orthorhombic YbCl2 (No. 61)
functional: r2SCAN0
volume: 25.5 Å³ per atom
expt.: volume 25.61 Å³/atom (diffraction)

CdIn2S4 (Fd-3m)
functional: HSE06+D3
volume: 22.3 Å³ per atom
expt.: volume 22.48 Å³/atom (diffraction)

rutile MnF2 (P42/mnm), on the r2SCAN+U structure
functional: HLE17
calculated least direct gap: 4.92 eV
expt.: band gap 9.0 eV (rutile)

KI (Fm-3m)
functional: r2SCAN+D3
remark: without LO-TO splitting
highest zone-center phonon: 108 cm⁻¹
expt.: KI (Fm-3m): highest zone-centre phonon 101 cm⁻¹ (film, far-infrared transmission)